Simulation summary

Ir2CoNi5Si8 (space group Pm), P = 1.5 GPa; DFT-PBE; calculated E_gap 0.0 eV
TiWAlC (space group P63mc); DFT-PBE; density of states within about 0.4 eV of the Fermi energy 0.398 states/eV per atom
cubic perovskite lead(II) titanate; BLYP; volume per atom 13 Å³ per atom; vs experiment: PbTiO3 (P4mm): volume 12.66 Å³/atom (90 K, diffraction)
omega-tungsten diboride, -0.8% isotropic strain within the (10-10) plane; DFT-r2SCAN; unit cell dimension c 13.87 angstrom; density 12.57 g/cm3; average nearest-neighbor distance 1.929 angstrom; shortest W nearest-neighbour distance 2.205 angstrom; longest W–X distance (X = first-shell neighbor) 2.361 angstrom; strain perpendicular to the (10-10) plane 0.425 %; vs experiment: unstrained WB2 (P63/mmc): a = 2.984, c = 13.886 Å (polycrystal, powder XRD); unstrained WB2 (phase not stated): density 13 g/cm³
Sc3AlN4 (space group Cmmm), +2% uniaxial strain along [001], other dimensions held; DFT-r2SCAN; lowest q = 0 optical phonon frequency ν_opt (minus sign if imaginary) 162.4 cm^-1
Ti4Co5Ni (space group P4/mmm); DFT-PBEsol (remark: doubtful); density of states within about 0.2 eV of the Fermi energy 1.143 states/eV per atom; largest single-site spin moment (m_max) 0.957 Bohr magnetons
HfCo6Zn5Ga (space group P-6m2); DFT-PBE; calculated E_CBM − E_VBM over the mesh k-points only (may exceed the true E_g, taken as 0 if below 0.1 eV) 0.00 eV
CoPdNi2 (space group C2/m), uniaxially strained by +2% along [100]; DFT-PBEsol; density of states within about 0.2 eV of the Fermi energy 1.188 states/eV per atom; mean Fermi velocity ⟨v_F⟩ 2.683 10⁵ m/s; near-E_F spin polarization -74.34 %; largest single-site spin moment (m_max) 1.832 Bohr magnetons; elastic strain energy 4.127 meV atom⁻¹; uniaxial tensile stress (negative in compression) 5.710 GPa
Ba2RuNbO6 (space group P4/mmm), +3% biaxial strain in the (110) plane; DFT (LDA); magnetic moment 0.1 Bohr magnetons per atom
NbWS3Se (space group P3m1), (0001) biaxial strain, ε_∥ = +2%, ε_⊥ = 0; PBE+D3(BJ); density of states within about 0.2 eV of the Fermi energy 0.463 states/eV per atom; elastic strain energy 10.77 meV atom⁻¹; average in-plane stress (tensile positive) 4.769 GPa
EuMg2Bi2 (space group P-3m1), +2.4% isotropic strain within the (0001) plane; DFT-PBEsol; calculated E_gap 0.0 eV; vs experiment: unstrained EuMg2Bi2 (P-3m1): band gap 0.3 eV (powder, thermal gap from Arrhenius fit of intrinsic resistivity)
Pb2ZrSnO6 (space group Amm2); GLLB-SC; calculated direct gap E_g,dir 4.168 eV
MgMn2V2O8 (space group Amm2); DFT-r2SCAN; magnetic moment 0.0 Bohr magnetons per atom
Hg2TeO3 (space group Pma2); r2SCAN+D3(BJ); hole effective mass m_h* harmonically averaged over directions 0.795 m₀
Fe2CoNi (space group P4mm), uniaxially strained by +1.5% along [110]; PET-OMat-S (machine-learned potential); elastic strain energy 1.864 meV atom⁻¹; uniaxial tensile stress (negative in compression) 3.536 GPa
Ga8PAs7 (space group Cm), +3.6% [001]/[010] shear strain; GFN1-xTB (tight binding); elastic strain energy 3.081 meV atom⁻¹; shear stress τ 1.169 GPa
ZnSe (space group P63mc), on the lattice of ZnS; HSE06@PBE; calculated E_gap 3.1 eV; vs experiment: unstrained ZnSe (phase not stated): band gap 2.7 eV (300 K, direct; zincblende and wurtzite not distinguished)
ScAlN2 (space group P4/mmm), -1.6% biaxial strain in the (110) plane; DFT (LDA); lowest q = 0 optical phonon frequency ν_opt (minus sign if imaginary) 155.2 cm^-1
CdI2-type iron dichloride, C2/m symmetry prior to optimization; LDA (VWN) (remark: doubtful: it includes the strain energy of another functional's geometry); total energy with respect to the R-3m structure -0.14 meV atom⁻¹
W3Mo3Co7 (space group R3m), +3% uniaxial strain along [0001]; PET-OMat-S (machine-learned potential); volume per atom 13 Å³ per atom
BaFeO3 (space group P63/mmc); DFT-PBEsol; magnetic moment 0.4 Bohr magnetons per atom; vs experiment: BaFeO3 (cubic perovskite, Pm-3m): saturation moment per atom 0.7 μB (powder, in a saturating field, magnetisation)
Pd3Co3GeSi2 (space group P-6); DFT-PBE; volume per atom 13 Å³ per atom
SnSi4Ge5 (space group I-4m2); DFT-r2SCAN; volume per atom 23 Å³ per atom
NbNO (space group I41md), P = 4 GPa; DFT-PBE; a 3.919 angstrom; unit cell dimension c 10.21 angstrom; density 5.204 g/cm3; average nearest-neighbor distance 1.934 angstrom; shortest O nearest-neighbour distance 1.965 angstrom; longest O–X distance (X = first-shell neighbor) 1.965 angstrom
Ge3Si7 (space group R3m); Tersoff (force field); compression modulus 91 GPa
Cd2SSe (space group R-3m); DFT-PBE; formation energy -0.5 eV per atom
scandium orthotantalate (space group I41md); PET-OMat-S (machine-learned potential); elastic tensor component C44 93.33 GPa; Poisson's ratio ν_H in the Hill approximation 0.297; aggregate compressional wave velocity V_P 6.895 km/s; transverse acoustic velocity v_T in polycrystalline form 3.707 km/s; elastic-constant Debye temperature T_D 535.8 K
ScInAl2N4 (space group P3m1), (11-20) biaxial strain, ε_∥ = -2.25%, ε_⊥ = 0; DFT-PBE; hole effective mass m_h* harmonically averaged over directions 0.762 m₀; elastic strain energy 15.69 meV atom⁻¹; average in-plane stress (tensile positive) -8.826 GPa
Pb2Ge2Se2TeS (space group Pm); HSE06@PBE; calculated E_gap 0.8 eV
GeSb2SeTe3, atomically thin sheet, under an in-plane biaxial strain of +1%; DFT-PBEsol; average nearest-neighbor distance 2.908 angstrom; thickness between the outermost atoms 10.75 angstrom; shortest Sb nearest-neighbour distance 2.971 angstrom; longest Sb–X distance (X = first-shell neighbor) 3.145 angstrom
W2NbMoGe2Si6 (space group Pm), +2% biaxial strain in the (001) plane; PET-MAD-S 1.6 (machine-learned potential); volume per atom 14 Å³ per atom
CoAg2Cu (space group P2/m), +1.6% biaxial strain in the (010) plane, other dimensions held; EAM (force field); elastic strain energy 6.894 meV atom⁻¹; average in-plane stress (tensile positive) 4.533 GPa